First-principles data

Task: estimate the DFT (r2SCAN) result for Ca4NiO6 in R-3c.
Answer: computed band gap 1.69 eV

Q: What does WC give for ZnLaCa in #107?
A: The computed band gap is 0.00 eV.

Q: What does hybrid DFT (HSE06) give for NiCo2Fe3Mn6 in #8 (+1.5% (001) biaxial strain, out-of-plane dimension fixed)?
A: The computed band gap is 0.00 eV.

Q: What does HSE06+D3(BJ) give for urea phase IV (CH4N2O) (under 1 GPa pressure) (remark: doubtful: it relaxed to a cell whose proportions differ from the given one's by over 8%)?
A: The computed band gap is 7.10 eV.

Task: estimate the DD-RSH-CAM result for Mg6Te5Se in C2/m.
Answer: computed band gap 1.17 eV

Task: estimate the hybrid DFT (HSE06) result for PtCu5TaTi in #25 ((001) biaxial strain, ε = -2.4%).
Answer: computed band gap 0.00 eV

Task: estimate the LC-ωPBE result for LuWN3 in C2/m.
Answer: computed band gap 6.68 eV

Q: What does DD-r²SCANH give for MgPbZn4Te6 in P3m1 (on the lattice of MgHgZn4Te6)?
A: The computed band gap is 1.72 eV.

Q: What does HSE12 give for NiPtCo4 in #25 (remark: doubtful: the cell isn't fully relaxed)?
A: The computed band gap is 0.00 eV.

Task: estimate the hybrid DFT (HSE06) result for CoPtIr2Si5 in P3m1.
Answer: computed band gap 0.00 eV

Q: What does DFT (PBEsol) give for PdV4 in #69 (under 8 GPa pressure)?
A: The computed band gap is 0.00 eV.

Q: What does GW (G0W0 from r²SCAN) give for H2Mg2O3 in P-3m1?
A: The computed band gap is 6.94 eV.

Q: What does WC give for Cu2NiBa in #160?
A: The computed band gap is 0.00 eV.

Q: What does hybrid DFT (HSE06) give for SnNi5 in #155 (ferromagnetic order)?
A: The computed band gap is 0.00 eV.

Task: estimate the DSH+SOC result for Nb3Bi4LiO14 in #15 (under +4.5% shear between [001] and [010]).
Answer: computed band gap 4.45 eV
Experimentally, unstrained Nb3Bi4LiO14 (C2/c) has a band gap of 3.0 eV (UV-visible spectra).

Task: estimate the LDA+U result for half-Heusler BiNiNd.
Answer: computed band gap 0.00 eV

Q: What does DFT (r2SCAN) give for Ge4Si5C3 in #156 ((0001) biaxial strain, ε = +0.8%)?
A: The computed band gap is 0.00 eV.

Q: What does HISS give for ordered Mg0.5Cd0.25Zn0.25O in #156 ((0001) biaxial strain, ε = +2.4%)?
A: The computed band gap is 3.04 eV.

Task: estimate the HSEsol result for Ru2La2MgLiSi4 in #21.
Answer: computed band gap 0.00 eV

Task: estimate the DFT (r2SCAN) result for MnBiF6 in #148 (at the lattice parameters of BiRuF6) (remark: doubtful).
Answer: computed band gap 0.00 eV

Task: estimate the HSE06+D3 result for N2O (dinitrogen oxide) in #62 (under +1.12% shear between [001] and [100]).
Answer: computed band gap 7.61 eV

Task: estimate the WC result for PbGaZn4Ag2Ba2 in #5 (-2.4% [010] uniaxial strain).
Answer: computed band gap 0.00 eV

Q: What does r²SCAN+SOC give for A15 Cr3Rh in Pm-3n?
A: The computed band gap is 0.00 eV.
As measured, it has a band gap of 0 eV (A15, a metal, no gap).

Task: estimate the optB86b-vdW result for C2N2O in #64.
Answer: computed band gap 4.94 eV

Q: What does hybrid DFT (HSE06) give for TaTiO4 in #36?
A: The computed band gap is 2.06 eV.

Task: estimate the DFT (r2SCAN) result for ordered In0.8Ga0.2P in #82.
Answer: computed band gap 1.24 eV
When In0.8Ga0.2P (alloy, F-43m) is measured, the band gap is 1.54 eV (single crystal, 300 K, direct, absorption).

Q: What does hybrid DFT (HSE06) give for Ni3PdZr2HfSb4 in #6 (at the lattice parameters of HfZr2PdNi3As4)?
A: The computed band gap is 0.00 eV.

Q: What does rSCAN give for InMn2Ti in #123 (at the lattice parameters of TiMn2Al) (remark: doubtful)?
A: The computed band gap is 0.00 eV.

Task: estimate the DD-RSH-CAM result for NbCrSrBaO6 in #216 (ferromagnetic order).
Answer: computed band gap 4.74 eV

Q: What does r²SCAN+rVV10 give for Ga2AgPSe2 in #119?
A: The computed band gap is 0.70 eV.

Q: What does PBEsol+D3(BJ) give for Cd2Hg4Se3S3 in P1 (-1% biaxial strain in the (010) plane)?
A: The computed band gap is 0.00 eV.

Q: What does v2-sregTM give for BaMg2Au2 in I4/mmm?
A: The computed band gap is 0.00 eV.